Q: What does PET-MAD-S 1.6 (machine-learned potential) give for LiGeBiSe₃ (space group P3m1, #156) (50% unlike-species pairs, P3m1 ordering)?
A: The atomic volume is 23.8 Å³/atom.

When NiAl (Pm-3m) is measured, the volume is 11.96 Å³/atom (diffraction).
Task: estimate the DFT-PBEsol result for B2 NiAl (space group Pm-3m).
Answer: atomic volume 11.7 Å³/atom

Q: What does r2SCAN+rVV10 give for MAX-phase V₂GaC (-1% [11̄00] uniaxial strain)?
A: The atomic volume is 11.6 Å³/atom.

Task: estimate the DFT-PBEsol result for Hf₆Co₄Cu₅Au (space group Amm2, #38) (-2.4% [001] uniaxial strain).
Answer: atomic volume 15.1 Å³/atom

Task: estimate the PET-OMat-S (machine-learned potential) result for CaRuCuSi2 (space group I-4m2).
Answer: atomic volume 16.5 Å³/atom

Task: estimate the rev-vdW-DF2 result for SnW₂O₈ (space group P3̄m1, #164).
Answer: atomic volume 16.0 Å³/atom

Q: What does DFT-PBEsol give for ZrV₅ (space group Cmmm, #65)?
A: The atomic volume is 14.4 Å³/atom.

Q: What does MS1 give for PdCN₂ (space group P6₃/mmc, #194)?
A: The atomic volume is 11.4 Å³/atom.

Task: estimate the PET-OMat-S (machine-learned potential) result for TiNb₂PtCu₆ (space group P4mm, #99).
Answer: atomic volume 14.0 Å³/atom

Task: estimate the Stillinger-Weber (force field) result for Cd₄Zn₂S₃Te₃ (space group Cm, #8).
Answer: atomic volume 27.0 Å³/atom

Measurements on unstrained BaTi2O5 (C2) find a volume of 12.70 Å³/atom (293 K, diffraction).
Task: estimate the rigid-ion Morse (force field) result for barium dititanate (space group Pnma, #62) ((100)-plane biaxial strain: -0.75%).
Answer: atomic volume 13.7 Å³/atom

Task: estimate the B3PW91 result for CdScSbS (space group R3m).
Answer: atomic volume 30.6 Å³/atom

When S (Fddd) at ambient pressure is measured, the volume is 25.76 Å³/atom (298 K, diffraction).
Q: What does HSE06+D3 give for sulfur (space group C2/c, #15) (at p = 2 GPa)?
A: The atomic volume is 23.4 Å³/atom.

Q: What does MACE-MPA-0 (machine-learned potential) give for BaSnZrTiO₆ (space group P4mm, #99) ((001)-plane biaxial strain: -0.75%)?
A: The atomic volume is 14.7 Å³/atom.

Q: What does DFT-PBEsol give for NdMgPO (space group R-3m)?
A: The atomic volume is 18.3 Å³/atom.

Q: What does hybrid DFT (HSE06) give for ScZr₂As (space group Cmcm, #63)?
A: The atomic volume is 20.9 Å³/atom.

Q: What does r2SCAN+rVV10 give for InAl2N2Sb (space group P3m1)?
A: The atomic volume is 17.8 Å³/atom.

Task: estimate the rev-vdW-DF2 result for ordered GeS₀.₈Se₁.₂ (space group P3m1, #156).
Answer: atomic volume 21.7 Å³/atom

Measurements on C26H12Br4FeO2S12 (C2/c) find a volume of 15.47 Å³/atom (296 K, diffraction).
Task: estimate the rVV10 result for C₂₆H₁₂Br₄FeO₂S₁₂ (space group C2/c, #15).
Answer: atomic volume 14.9 Å³/atom

Q: What does DFT-PBEsol give for Co₂PtGa₃ (space group P4/mmm, #123)?
A: The atomic volume is 12.7 Å³/atom.

Task: estimate the DFT-PBEsol result for Y₃Sc₂Al₂N₇ (space group I4/mmm, #139).
Answer: atomic volume 12.1 Å³/atom

Task: estimate the r2SCAN+D3(BJ) result for ordered ZrI₂.₅Br₀.₅ (space group Amm2, #38).
Answer: atomic volume 37.7 Å³/atom

Task: estimate the DFT-PBEsol result for CrPt₂Ag (space group P4/mmm, #123).
Answer: atomic volume 14.6 Å³/atom

Task: estimate the DFT (r2SCAN) result for Sn3Si4C3 (space group R3m).
Answer: atomic volume 17.9 Å³/atom

Q: What does LAK give for VMnFe (space group P4/nmm, #129) (remark: doubtful)?
A: The atomic volume is 14.5 Å³/atom.

Q: What does DFT (LDA) give for PtPd₅As (space group P4/mmm, #123) ((001)-plane biaxial strain: +1.5%)?
A: The atomic volume is 15.1 Å³/atom.

Task: estimate the DFT (r2SCAN) result for La₉Ru₂Sn₃ (space group P3̄m1, #164).
Answer: atomic volume 32.2 Å³/atom

Q: What does DFT-PBEsol give for Nb2WCo4Pt (space group Pmmm)?
A: The atomic volume is 13.1 Å³/atom.

Task: estimate the MACE-MPA-0 (machine-learned potential) result for Ba4TiRu3O12 (space group R-3m) (at 5 GPa).
Answer: atomic volume 13.5 Å³/atom

Task: estimate the DFT (r2SCAN) result for LaSH (space group P6̄m2, #187).
Answer: atomic volume 18.3 Å³/atom

Task: estimate the rev-vdW-DF2 result for RhSeSO₈ (space group Cm, #8) (at p = 8 GPa).
Answer: atomic volume 11.1 Å³/atom

When Co2B (I4/mcm) at ambient pressure is measured, the volume is 8.85 Å³/atom (diffraction).
Q: What does DFT (r2SCAN) give for dicobalt boride (space group I4/mcm, #140) (at p = 2.5 GPa)?
A: The atomic volume is 8.5 Å³/atom.